With DFT-PBEsol, we obtain for Co1 Fe1 Ti1 V1 (space group F4̄3m, #216) (-1.6% (001) biaxial strain) a magnetization M of 0.42 μB per atom.
With DFT (LDA), we obtain for Br4 Cd1 Na2 (space group Cmmm, #65) (uniaxial strain ε = -2.25% along [001]) a strain energy per atom of 1.634 meV/atom and an applied uniaxial stress (σ > 0 for tension) of -0.847 GPa.
Calculations on ScMn3Cu12 (space group P4/mmm) with DFT-PBEsol (remark: not the ground state) yield a density of electronic states g(E) within roughly 0.4 eV on either side of the Fermi level of 0.721 states/eV per atom, a spin polarisation in the vicinity of the Fermi level of -52.04 % and a maximum local spin moment of 3.639 μ_B.
Calculations on C₁₈H₈N₄O₂ (space group C2/m, #12) (uniaxial strain ε = +2% along [100]) with DD-PBE0 yield a computed direct band gap of 3.757 eV.
With DFT-r2SCAN, we obtain for brannerite-type zinc metavanadate a lattice constant a of 9.260 Å, a unit cell dimension b of 3.496 Å, a density of 4.431 g/cm³, a mean NN distance of 1.746 Å, a lattice angle β of the conventional cell of 112.0 deg and a distance from O to its farthest first-shell neighbor of 1.844 Å. When it is measured, a = 9.245, b = 3.528, c = 6.573 Å (powder XRD, on the paper's own axes). When ZnV2O6 (C2) is measured, the density is 4.38 g/cm³ (single crystal, X-ray density).
With PBEsol+DMFT, we obtain for Ca1 Fe1 Si2 (space group Cmcm, #63) (under 10 GPa) a highest long-lived on-site d-electron moment in the paramagnetic (PM) phase of 0.382 μ_B, a largest instantaneous d-shell magnetic moment of 1.656 μ_B and an effective mass enhancement of 1.365.
Calculations on Co1 Fe1 Mn2 O4 (space group I4̄, #82) with DFT-HSE06 (remark: not the ground state) yield a maximum local spin moment of 4.178 μ_B.
With PET-OMat-S (machine-learned potential), we obtain for VRh3 (space group Pm-3m) a bulk elastic modulus of 245 GPa.
With r2SCAN+D3(BJ), we obtain for S6 Ti1 W2 (space group P6̄m2, #187) a formation energy from the elements of -1.12 eV per atom.
Calculations on TiBi (space group P213) (on the lattice of ZrBi) with DFT-HSE06 yield a polycrystalline Poisson's ratio ν (Hill average) of 0.375, a polycrystalline longitudinal sound velocity of 2.779 km s⁻¹, a transverse sound velocity v_t of the polycrystalline aggregate of 1.243 km s⁻¹ and a θ_D from elastic constants of 144.5 K.
With SCAN+rVV10, we obtain for calcium tellurite (space group P2₁/c, #14) (remark: doubtful: it includes the strain energy of another functional's geometry) a formation energy from the elements of -2.20 eV per atom. In the lab, CaTeO3 (phase not stated) shows a formation enthalpy of -1123 kJ/mol, or -2.328 eV/atom.
Calculations on Cu4 Hg5 Mn1 (space group P4/mmm, #123) ((001)-plane biaxial strain: +2.4%, cell clamped out of plane) with PBEsol+DMFT yield a highest long-lived on-site d-electron moment in the paramagnetic (PM) phase of 3.715 μ_B and a largest instantaneous d-shell magnetic moment of 3.792 μ_B.